lithium–oxygen complex in 10 nm thick Ga$_{17}$In$_{19}$N$_{36}$ by VASP (HSE06 on PBE+U geometries) → transition level referenced to the VBM 0.7274 eV, log10 of the trap-assisted (SRH) recombination lifetime -9.42 s, common logarithm of the IQE at 10 amperes per square centimeter -2.43 %
HP-Bi$_{2}$O$_{3}$ (P31c, No. 159), H at an interstitial site by r2SCAN, against HSE06's band edges → depth of the defect's deepest level from the nearer band edge 0.04 eV, donor ionization energy 0.04 eV, acceptor level of interstitial hydrogen above the valence-band maximum 2.59 eV
(010)-oriented CrB-type VB surface by r2SCAN+rVV10 → workfunction 3.97 eV
Ca$_{3}$Be$_{2}$As$_{2}$S$_{2}$ (R$\bar{3}$m, No. 166) by r²SCAN → E$_{f}$ -1.51 eV atom⁻¹
MgAu3 (I4/mmm) by r²SCAN → volume 17.3 Å³ per atom; vs measured: MgAu3 (Cmcm): volume 16.92 Å³/atom (diffraction)
NV⁻ + Si(side) + Si(back) in a diamond host with lattice strain (+0.6%, +0.6%, 0%) by VASP (PBE) → longitudinal zero-field splitting 2923 MHz, E 616 MHz, a$_{iso}$(¹³C) at C1 143 MHz, anisotropic hyperfine constant b of ¹³C at C1 14.1 MHz
half-Heusler LiInGe (F$\bar{4}$3m, No. 216) by HSE → computed band gap 0.21 eV
MgAl2Se2S2 (R-3m), (0001) surface by r2SCAN+rVV10 → surface energy per unit area 0.13 J m-2
Σ3(111) Fe boundary containing both B and Mo solutes by our DFT code (PBE) → solute segregation energy -1.19 eV per solute, GB embrittlement potency -0.531 eV per solute, grain boundary expansion 0.961 Å
Y$_{2}$MgGa$_{2}$ (P4/mbm, No. 127) by r²SCAN → E$_{f}$ -0.64 eV atom⁻¹
marcasite-type FeP2 (Pnnm) by r²SCAN → magnetic moment 0.00 μB per atom
IrTe2 (P-3m1), (0001) surface by RPBE → RPBE ΔE$_{ads}$(*O) 2.01 eV, OH adsorption energy using the revised PBE functional of Hammer, Hansen and Nørskov 0.83 eV, energy of adsorption of O minus that of OH using the Hammer–Hansen–Nørskov revised PBE (RPBE) functional 1.18 eV
TiNF (R$\bar{3}$m, No. 166) by r2SCAN+D4 → volume 10.4 Å³ per atom
layered LiRhO$_{2}$ (R$\bar{3}$m, No. 166) by r2SCAN+rVV10 → computed band gap 1.85 eV
LiIrS$_{2}$ (P$\bar{3}$m1, No. 164), face: (0 0 1) by r2SCAN+rVV10 → Wulff-averaged surface energy 1.01 J m-2, dominant facet family's share of the equilibrium crystal shape (ECS) area 37 %, equilibrium morphology flatness 1.68, particle elongation (Gibbs–Wulff construction) 1, sphericity Ψ of the equilibrium particle shape 0.88, formation energy of a 5 nm nanoparticle -0.748 eV atom⁻¹
ZrCu$_{2}$P$_{2}$ (P$\bar{3}$m1, No. 164) by r²SCAN → volume 15.4 Å³ per atom
HfN electrode on a bilayer dielectric of 2.6-nm-thick HfO$_{2}$ and 0.4-nm-thick SiO$_{2}$ with 2 nitrogen atom(s) in the oxygen plane by Tsu-Esaki tunnelling with the PBEsol/HSE06 barrier and PBEsol band mass → log10 of the gate leakage current density -3.96 A/cm²
CdP2O6 (I-4), gap: HSE06, wavelength: 589, thickness: 500 by r2SCAN with independent particles and HSE06's gap, where absorption reaches 1 per μm → optical absorption edge taken at α = 1 μm⁻¹ 6.20 eV
(10$\bar{2}$)-oriented Y$_{2}$CuO$_{2}$Cl$_{3}$ surface (P2$_{1}$/m, No. 11) by r2SCAN+rVV10 (remark: may be polar) → surface energy per unit area 0.52 J m-2
Al$_{2}$CO (P$\bar{4}$m2, No. 115) by HSE06+D3 → volume 10.8 Å³ per atom
alpha-CaAlF$_{5}$ by a learned potential, on slabs that it relaxed and DFT didn't → area-weighted surface energy of the Wulff shape (MLIP-relaxed slabs, no DFT relaxation) 0.64 J m-2, percentage area of the dominant form in the equilibrium habit, from slabs optimised with a machine-learned interatomic potential and not DFT 56 %, flatness of the Wulff polyhedron based on surface slabs relaxed only with a machine-learned force field 1.31, equilibrium morphology elongation (slabs optimised with an ML potential, not with DFT) 1.29, Wulff shape sphericity (MLIP-relaxed slabs, no DFT relaxation) 0.86
SiC: 4H-SiC with 3 O added and 1 C removed, in charge state +2, structure 507dce by our DFT code (PBEsol) → relative energy (starting structure = 0) -2.54 eV
CsKS3 (Cmc21) by HSE → computed band gap 2.51 eV
Cu/Co$_{3}$/Ru$_{2}$ stack by spin-polarised PBEsol → electron work function 5.26 eV
Al$_{3}$InP$_{2}$As$_{2}$ on −0.8%-strained SiGe$_{6}$Sn (cation first) by GGA-PBEsol → barrier strain magnitude 0.563 %
Pt$_{3}$In$_{8}$ (Cmmm, No. 65) by GGA-PBE → volume 23.5 Å³ per atom
S in strained Al$_{40}$Ga$_{6}$B$_{2}$N$_{48}$ (ε = −1.5%) by our DFT code (r2SCAN, Freysoldt) → (+/−) level depth 0.282 eV, effective U 0.287 eV
demicheleite-(I) (BiSI) by r2SCAN+rVV10 → volume 30.9 Å³ per atom; vs measured: volume 29.62 Å³/atom (diffraction)
InAs system at a strain level of +1 percent by VASP (mBJ) → radiative recombination coefficient B 0.221 10⁻¹⁰ cm³/s, log₁₀ of the direct e-e-h Auger–Meitner coefficient C$_{n}$ -26.99 cm⁶/s, min(ΔE$_{ΓX}$, ΔE$_{ΓL}$) 1.05 eV
LiSrBi (Pnma, No. 62) by HSE06+D3 → E$_{f}$ -1.05 eV atom⁻¹
Li2Ba2LaP2 (R-3m), (0001) surface by RPBE → non-dissociative N$_{2}$ adsorption energy with the RPBE functional -0.63 eV
ThTe$_{2}$ (P$\bar{6}$2m, No. 189) by r2SCAN+rVV10 → magnetic moment 0.00 μB per atom